Computed values

B2 ScRu, ε_biax = -1% in the (001) plane | DFT-r2SCAN | average volume per atom: 16 Å³/atom [lab value: unstrained ScRu (Pm-3m): volume = 16.43 Å³/atom (diffraction)]
calcium zinc oxide (CaZn3O4) (P-43m) | rigid-ion Morse (force field) | longitudinal wave speed cL in a polycrystal: 5.630 km/s | aggregate shear-wave velocity VS: 2.038 km/s | ΘD (elastic): 292.2 K
LiPt5 (P6/mmm) | WC+SOC | density of states within about 0.2 eV of the Fermi energy: 0.728 states/eV per atom
Ruddlesden-Popper Sr2TiO4 (I4/mmm), -2% biaxial strain in the (001) plane | DFT-PBEsol | hole eff. mass (directional harmonic avg.): 1.370 m0 | energy difference ΔE with respect to the unstrained lattice: 10.40 meV per atom | average in-plane normal stress (+ tensile, − compressive): -6.239 GPa
potassium zinc arsenide (KZnAs) (P6_3/mmc) | DFT-PBEsol (remark: without LO-TO splitting) | maximum zone-center phonon frequency (no LO-TO splitting): 243 cm⁻¹
Al2AsSb (P-4m2), ε_biax = +0.75% in the (001) plane | PBE+D3(BJ) | electron effective mass m*: 0.13 m0
cubic potassium antimonide (Fm-3m) | GW (G0W0@PBE) | theoretical bandgap energy: 1.4 eV [lab value: band gap = 1.4 eV (cubic, p-type)]
rubidium indium telluride (RbInTe2) (I4/mcm) | PET-OMAD-S (machine-learned potential) | average volume per atom: 35 Å³/atom
zirconium molybdenum germanide (ZrMoGe2) (R-3m), constrained to the ZrTaGe2 lattice | DFT-r2SCAN | theoretical bandgap energy: 0.0 eV
cubic zinc sulphide, ε_biax = +1.2% in the (001) plane | DFT-PBEsol | crystallographic density Dx: 4.187 g/cm³ | mean NN distance: 2.324 Å | shortest S–X distance (X in the first shell): 2.324 Å | longest S–neighbour distance in the first coordination sphere: 2.324 Å [lab value: unstrained ZnS (sphalerite, F-43m): density = 4.04 g/cm³ (298 K)]
rock-salt hafnium mononitride, +0.8% uniaxial strain parallel to [110] | DFT-PBEsol | ρ(300 K): 11 μΩ·cm [lab value: unstrained HfN (rock-salt, Fm-3m): resistivity = 33 μΩ cm (bulk, approximate)]
Mo2AsP (P-6m2) | DFT-r2SCAN (remark: without LO-TO splitting) | maximum zone-center phonon frequency (no LO-TO splitting): 416 cm⁻¹